Ga2Al2AsSb3 in C2, no. 5, phosphorus on the arsenic site, 1 in 4 / GW (G₀W₀@r²SCAN) / calculated widest DOS gap near the Fermi level EF 1.398 eV / calculated electronic gap between occupied and empty levels 1.398 eV
Ba2Cu2SSe2 in C2/m, no. 12, neutral sulfur-on-selenium antisite defect, 28-atom cell / PBEsol+D3(BJ) / calculated widest DOS gap near the Fermi level EF 1.068 eV / calculated electronic gap between occupied and empty levels 1.068 eV
SnSi5C6 in Pmm2, neutral O interstitial, 48-atom cell / HSE06 / calculated widest DOS gap near the Fermi level EF 1.552 eV / calculated electronic gap between occupied and empty levels 1.552 eV
CaHe2ZrF6 in Fm-3m, no. 225, neutral helium vacancy, 40-atom cell / AK13 / calculated widest DOS gap near the Fermi level EF 7.544 eV / calculated electronic gap between occupied and empty levels 7.544 eV
ordered Sn0.25Ge0.375Si0.375 in Amm2, no. 38, neutral hydrogen interstitial defect, 32-atom cell / HSE06 (remark: doubtful: a missing or small moment may come from starting with too little spin, or none) / calculated widest DOS gap near the Fermi level EF 0.361 eV / calculated electronic gap between occupied and empty levels 0.000 eV / net spin magnetisation per cell 0.000 Bohr magnetons / maximum spin magnetic moment on a single atom 0.000 Bohr magnetons
InGaPSb in Pmm2, no. 25, neutral antimony-on-gallium antisite defect (next to 2 P and 2 Sb), 32-atom cell / MS1 / calculated widest DOS gap near the Fermi level EF 0.224 eV / calculated electronic gap between occupied and empty levels 0.224 eV
3R-InSe, lithium on the indium site (site 1 of 2), 25% Li / rVV10 / calculated widest DOS gap near the Fermi level EF 0.317 eV / calculated electronic gap between occupied and empty levels 0.317 eV; vs experiment: undoped InSe (rhombohedral, R3m): band gap 1.32 eV (indirect)
Bi2O2Se in I4/mmm, no. 139 / r²SCANh / calculated widest DOS gap near the Fermi level EF 1.277 eV / calculated electronic gap between occupied and empty levels 1.277 eV
RaHfS3 in Pm, no. 6, neutral sulfur vacancy (site 1 of 2), 30-atom cell / HSE06 / calculated widest DOS gap near the Fermi level EF 1.595 eV / calculated electronic gap between occupied and empty levels 0.000 eV
K5CoSeO2 in P4/mmm, no. 123 / r²SCAN50 (remark: doubtful) / calculated widest DOS gap near the Fermi level EF 4.005 eV
Li2TiTeO6 in R3, no. 146, zirconium on the titanium site, 1 in 4 / LC-ωPBE / calculated widest DOS gap near the Fermi level EF 9.498 eV / calculated electronic gap between occupied and empty levels 9.498 eV; vs experiment: undoped Li2TiTeO6 (Pnn2): band gap 3.67 eV
NbVO5 in Pmn21, Hf substituting for Nb, 12.5% Hf / HSE06 / calculated widest DOS gap near the Fermi level EF 3.088 eV / calculated electronic gap between occupied and empty levels 0.000 eV
ScAgTl2F6 in I4/m, no. 87, mercury on the thallium site, 1 in 6 / B3LYP / calculated widest DOS gap near the Fermi level EF 2.078 eV / calculated electronic gap between occupied and empty levels 1.524 eV / net spin magnetisation per cell 1 Bohr magnetons / maximum spin magnetic moment on a single atom 0.495 Bohr magnetons
NaGaGeO4 in I-4, no. 82, cadmium on the gallium site, 1 in 5 / HSE06 / calculated widest DOS gap near the Fermi level EF 3.696 eV / calculated electronic gap between occupied and empty levels 0.263 eV / net spin magnetisation per cell 1 Bohr magnetons / maximum spin magnetic moment on a single atom 0.201 Bohr magnetons
NiAs-type BaO / rev-vdW-DF2 / calculated widest DOS gap near the Fermi level EF 2.256 eV / calculated electronic gap between occupied and empty levels 2.256 eV; vs experiment: BaO (phase not stated): band gap 3.98 eV (2 K, direct, at X)
Ca2MgS3 in P-3m1, no. 164, zinc on the magnesium site, 1 in 4 / r²SCAN+D3(BJ) / calculated widest DOS gap near the Fermi level EF 2.970 eV / calculated electronic gap between occupied and empty levels 2.970 eV